DFT results

CaTlInPbCl₆ (space group R3) | PBEsol | electron band mass 1.45 mₑ
Cs₂TlAlCl₆ (space group Fm-3m) | r2SCAN | atomic volume 31.1 Å^3/atom
AcRuCoO₆ (space group P312) | PET-OMat-S (machine-learned potential) | atomic volume 13.4 Å^3/atom
Nb₂V₃Fe (space group R-3m), (0001) biaxial strain, ε = -1.6% | LDA | electronic density of states near the Fermi level (within about 0.2 eV) 0.973 states/eV per atom
Ti₃Co₄Al (space group P4/mmm) | PBEsol+DMFT | calculated band gap 0.00 eV
La6Bi3PSe2 (space group C2/m) | r2SCAN+SOC | atomic volume 32.3 Å^3/atom
KSbBr4 (space group C2/m) | rev-vdW-DF2 | directionally averaged hole effective mass (harmonic mean) 0.912 mₑ | GH 7.10 GPa | Young's modulus (Voigt–Reuss–Hill average) 18.10 GPa | ν (Hill average) 0.274
L12 Cu₃Al (space group Pm-3m) | PBEsol | atomic volume 12.0 Å^3/atom
SrPt3B (space group P4mm) | TM | electronic density of states near the Fermi level (within about 0.2 eV) 0.357 states/eV per atom
SrCaCo₄N₄ (space group I422) | HSE06 (remark: doubtful: it includes the strain energy of another functional's geometry) | ΔHf 0.03 eV/atom
Ag₂HgSnS₂Te₂ (space group C2) | TPSS (remark: doubtful: the gap is so narrow that the bands may be crossed or inverted) | calculated Eg^dir 0.079 eV
corundum-type Mg₄Ta₂O₉, (11-20) biaxial strain, ε = -2% | PBEsol | calculated Eg^dir 4.075 eV
C₆H₄BBrO₂ (space group C2/c), (001) biaxial strain, ε = -1.5% | HSE06+D3 | calculated Eg^dir 4.848 eV
PdGa₄ (space group Ccce) | r2SCAN (remark: doubtful) | ΔHf -0.22 eV/atom
Mg₂SiO₄ (magnesium orthosilicate) (space group P-3m1) | PET-MAD-S 1.6 (machine-learned potential) | atomic volume 10.4 Å^3/atom; vs experiment: Mg2SiO4 (Pnma): volume 10.34 Å³/atom (diffraction)
VSn₂ (space group Fddd) | HSE06 | calculated band gap 0.00 eV
BaNbAs₂O₈ (space group P-3m1) | r2SCAN | ΔHf -2.10 eV/atom
CsK2Ag3C6 (space group C2/m), on the lattice of RbK2Ag3C6 | HSE06 | average nearest-neighbor distance 1.897 Å | mean distance d_avg of the 8 nearest atoms from the Cs site 3.251 Å
CdPbCl₆ (space group R-3) | HSE06 | atomic volume 26.7 Å^3/atom
SnGeCSi₅ (space group P222), -3% uniaxial strain parallel to [001] | r2SCAN | electronic density of states near the Fermi level (within about 0.2 eV) 0.096 states/eV per atom | total energy per atom referenced to zero strain 6.722 meV atom⁻¹ | uniaxial stress (tension positive) -3.646 GPa
Y₂S₂Se (space group R-3m) | r2SCAN+D3(BJ) | ΔHf -2.32 eV/atom
InPt₅Pd₂ (space group I4/mmm) | SOGGA11 | electronic density of states near the Fermi level (within about 0.2 eV) 1.157 states/eV per atom
CsMnBr₃ (cesium manganese bromide) (space group P6₃/mmc), +2% (0001) biaxial strain, out-of-plane dimension fixed | PBEsol+U (remark: not the ground state) | electron band mass 1.41 mₑ
Si4H8N2S2 (space group C2/c) | r2SCAN+rVV10 | atomic volume 13.8 Å^3/atom
Hf₃WSi₂C₆ (space group P3m1) | HSE06 (remark: doubtful: it includes the strain energy of another functional's geometry) | ΔHf 0.04 eV/atom
MgV₃N (space group Pm-3m) | TPSS (remark: doubtful) | atomic volume 12.7 Å^3/atom
MoNi₇ (space group Fm-3m) | HSE06 | calculated band gap 0.00 eV
Ta₅WMn₄ (space group P4/mmm), 12 GPa | r2SCAN+rVV10 | electronic density of states near the Fermi level (within about 0.2 eV) 0.464 states/eV per atom
Ru4CoAu4 (space group I4/mmm), -2.4% biaxial strain in the (100) plane | HSE06 | net spin moment 0.83 Bohr magnetons per atom
Sn₄NO (space group I4₁md) | PET-OMat-S (machine-learned potential) | lowest Γ-point phonon frequency excluding acoustic modes (imaginary reported as negative) -71.57 cm⁻¹
AgHgSI (space group Pmma), (001) biaxial strain, ε = +1.6% | SCAN | avg. in-plane stress (+ = tension) 0.436 GPa
Bi₃O₄I (space group P4/mmm) | HSE06 | calculated Eg^dir 2.628 eV | directionally averaged hole effective mass (harmonic mean) 0.682 mₑ